Computed values

crystal & symmetry & case & measured & theory & remark & result \\
\hline
Ti$_{2}$CrN$_{3}$ & P$\bar{3}$m1 & - & - & MACE-MPA-0 (machine-learned potential) & - & ΔE$_{f}$ -1.34 eV/atom \\
GeSiO$_{4}$ & P2$_{1}$ & uniaxially strained by +1% along [100] & - & DFT (PBE) & - & V/N 15.6 Å3/atom \\
LuNi$_{2}$Si$_{2}$ & I4/mmm & (001)-plane biaxial strain: -1% & - & DFT (PBEsol) & - & V/N 14.0 Å3/atom \\
cubic LaAlO$_{3}$ & - & - & a = 3.78 Å (perovskite); LaAlO3 (perovskite, R-3c): density 6.532 g/cm³ (from unit-cell volume) & DFT (PBEsol) & - & theoretical density 6.599 g/cc; average distance from each atom to its closest neighbor 2.044 Å; unit-cell parameter a 3.776 Å; Al-site bond length averaged over the 6 nearest neighbours 1.888 Å \\
klockmannite CuSe & P6$_{3}$/mmc & - & formation enthalpy -39.6 kJ/mol (at 298 K, by calorimetry) & PBE+D3(BJ) & - & ΔE$_{f}$ -0.06 eV/atom \\
CaAl$_{2}$HfO$_{6}$ & R32 & at 10 GPa & - & GLLB-SC & - & calculated VBM–CBM gap 6.88 eV \\
Cd6As3Sb & R-3m & - & - & DFT (PBEsol) & - & V/N 26.3 Å3/atom \\
rock-salt YAs & - & in the YP lattice & - & rev-vdW-DF2 & - & near-Fermi-level density of states (DOS, window half-width ≈ 0.2 eV) 0.114 states/eV per atom; VRH shear modulus G 62.97 GPa; Hill-averaged Young's modulus 158.2 GPa; single-crystal elastic constant C11 267.0 GPa; single-crystal elastic constant C12 28.48 GPa; single-crystal elastic constant C44 39.86 GPa \\
SiGe$_{3}$ & P$\bar{6}$m2 & - & - & DFT (PBEsol) & - & min. optical phonon freq. at Γ (imag. as negative) 49.21 1/cm \\
B-Nb$_{2}$O$_{5}$ & - & - & volume 11.91 Å³/atom (diffraction) & DFT (PBEsol) & - & V/N 12.0 Å3/atom \\
PtRuNi$_{2}$Si$_{4}$ & Pm & - & - & PET-OMat-S (machine-learned potential) & - & min. optical phonon freq. at Γ (imag. as negative) 108.3 1/cm \\
Co3Sn2S2 & R-3m & +4.5% biaxial strain in the (10-10) plane & unstrained Co3Sn2S2 (rhombohedral shandite, R-3m): ordered moment 0.3 μB (for Co, earlier transport measurements as cited) & DFT (PBE) & - & maximum local spin moment 0.440 Bohr magnetons; E(ε) − E(0) 30.04 meV atom⁻¹; average in-plane normal stress (+ tensile, − compressive) 6.278 GPa \\
Bi2O2Se & I4/mmm & - & hole mass 0.3 m_e (single crystal, transverse, ARPES) & r2SCAN+D3(BJ) & - & hole conductivity effective mass (directional harmonic mean) 0.524 m_e \\
antifluorite Mg$_{2}$Pb & - & - & bulk modulus 38.6 GPa & PET-OMat-S (machine-learned potential) & - & bulk elastic modulus 32 GPa \\
α-SnSe & Pnma & +1.2% shear strain between [001] and [100] & - & rVV10 & - & E(ε) − E(0) 0.153 meV atom⁻¹; shear stress 0.140 GPa \\
MnFeP2 & Pmc21 & - & - & r2SCAN meta-GGA & doubtful: it includes the strain energy of another functional's geometry & energy per atom referenced to the Pmn21 atomic arrangement -9.597 meV atom⁻¹ \\